DFT results

rock-salt AlSb [Fm-3m, cubic] by GGA-PBEsol → electronic DOS in a window of about ±0.2 eV centered on the Fermi energy 0.548 states/eV per atom, mean magnitude of the group velocity on the Fermi surface 8.884 10⁵ m/s
TiZnLi2H8 [P-1, triclinic], ε_[001] = +1.5%, uniaxial by GGA-PBE → reciprocal of the direction-averaged inverse hole effective mass 1.235 m_0
NiPdCo [P3m1, trigonal] by GGA-PBEsol → electronic DOS in a window of about ±0.2 eV centered on the Fermi energy 1.211 states/eV per atom, mean magnitude of the group velocity on the Fermi surface 3.050 10⁵ m/s, spin polarization near the Fermi level -71.57 %, largest atomic spin magnetic moment 1.818 μB
MoWGe2Si2 [P4/mmm, tetragonal] by WC → electronic DOS in a window of about ±0.2 eV centered on the Fermi energy 0.147 states/eV per atom
BN, sheet by GGA-PBEsol → EA 1.2 eV
hexagonal Rb3Sb [P63/mmc], -2.4% biaxial strain in the (0001) plane by GGA-PBEsol → strain perpendicular to the (0001) plane 0.806 %
Al4YInN6 [Cm, monoclinic] by GGA-PBEsol → electron effective mass m* 0.26 m_0
GeSi2N4 [P21/m, monoclinic], pressure: 15 GPa by GFN1-xTB (tight binding) → calculated band gap E_g 4.6 eV
ordered Sc0.6Ga0.4N [I4/mmm, tetragonal] by PET-OMAD-S (machine-learned potential) → V/N 11 Å³/atom
Fe3Mn [P4/mmm, tetragonal], (100) in-plane biaxial strain of +1% by MEAM (force field) → V/N 12 Å³/atom
RuCoNi3Al5 [Amm2], +1.5% uniaxial strain along [010] by GGA-PBE → electronic DOS in a window of about ±0.2 eV centered on the Fermi energy 0.470 states/eV per atom, spin polarization near the Fermi level -6.68 %, largest atomic spin magnetic moment 0.621 μB, energy relative to the unstrained structure 2.050 meV per atom, axial stress under uniaxial loading (tensile positive) 3.610 GPa
wurtzite Si0.5Ge0.5 by optB86b-vdW (remark: doubtful: it includes the strain energy of another functional's geometry) → enthalpy of formation 0.0 eV per atom
Sn2NiAg5 [Pmm2, orthorhombic] by GGA-PBEsol → lowest q = 0 optical phonon frequency ν_opt (minus sign if imaginary) 45.77 cm-1
W2TeO9 [Cmmm, orthorhombic] by r2SCAN meta-GGA → calculated band gap E_g 1.0 eV
ordered Sc0.75In0.25N [P4/mmm, tetragonal] by GGA-PBEsol → bulk elastic modulus 203 GPa
ordered Ge0.5Si0.5O2 [P-6m2, hexagonal], pressure: 4 GPa by GGA-PBEsol → V/N 19 Å³/atom
ordered Sc0.5In0.5N [P4/mmm, tetragonal], +1% [110] uniaxial strain, lateral dimensions fixed by r2SCAN0 → calculated band gap E_g 2.5 eV
ordered W0.5Mo0.5O3 [P4mm, tetragonal] by SevenNet-l3i5 (machine-learned potential) → lowest q = 0 optical phonon frequency ν_opt (minus sign if imaginary) -106.4 cm-1
TiHgNSb [P3m1, trigonal] by PET-MAD-S 1.6 (machine-learned potential) (remark: doubtful: it relaxed to a cell whose proportions differ from the given one's by over 8%; without LO-TO splitting) → highest optical phonon frequency at Γ 768 cm-1
LiAlSn2O6 [R3] by GGA-PBE → electron effective mass m* 0.31 m_0
SnBaO2Te [P4/mmm, tetragonal] by MACE-MPA-0 (machine-learned potential) (remark: without LO-TO splitting) → highest optical phonon frequency at Γ 218 cm-1
TiHfSrBaO6 [F-43m, cubic] by SevenNet-l3i5 (machine-learned potential) → bulk elastic modulus 162 GPa
Al2AgCuSc4 [P4/mmm, tetragonal], (001) in-plane biaxial strain of -2% by DFT-LDA → unit-cell parameter a 4.571 angstrom, c 6.858 angstrom, calculated density 4.695 g/cm³, mean nearest-neighbour (NN) spacing 2.839 angstrom, shortest Ag–neighbor distance in the first coordination shell 2.896 angstrom, d_max from Ag to its first coordination shell 2.896 angstrom
YNbO4 [P21], +2.25% uniaxial strain along [001] by MACE-MPA-0 (machine-learned potential) → V/N 13 Å³/atom; vs measured: unstrained YNbO4 (C2/c): volume 12.22 Å³/atom (diffraction)
Sn5Ge [F222], -3% biaxial strain in the (001) plane, other dimensions held by GGA-PBEsol → electronic DOS in a window of about ±0.2 eV centered on the Fermi energy 0.417 states/eV per atom, energy relative to the unstrained structure 21.76 meV per atom, average in-plane stress (σ_xx + σ_yy)/2 (tensile > 0) -4.759 GPa
ε-FeSi [P213, cubic], ε_[111] = -3%, uniaxial by GGA-PBEsol (remark: doubtful: the gap is so narrow that the bands may be crossed or inverted) → calculated direct band gap 0.120 eV; vs measured: unstrained FeSi (cubic FeSi (B20), P213): smallest direct gap 0.07 eV (single crystal, 7 K, spectroscopic ellipsometry)
NbRuO4 [Cmmm, orthorhombic] by WC → V/N 11 Å³/atom
MnZnTe2 [Pmmm, orthorhombic], biaxially strained by +2.25% in the (010) plane, cell otherwise fixed by GGA-PBE → electronic DOS in a window of about ±0.4 eV centered on the Fermi energy 0.284 states/eV per atom, largest atomic spin magnetic moment 4.073 μB
ordered Mg0.75Zn0.25O [Pm-3m, cubic] by GGA-PBE → enthalpy of formation -2.4 eV per atom
Al6GaP7 [Cm, monoclinic], (010) in-plane biaxial strain of -3% by GGA-PBEsol → calculated direct band gap 1.310 eV
In2RbCsCl6 [F-43m, cubic] by r2SCAN meta-GGA → reciprocal of the direction-averaged inverse hole effective mass 0.729 m_0
c-BP, -3% [110] uniaxial strain, lateral dimensions fixed by PBE+D3(BJ) → lowest q = 0 optical phonon frequency ν_opt (minus sign if imaginary) 842.3 cm-1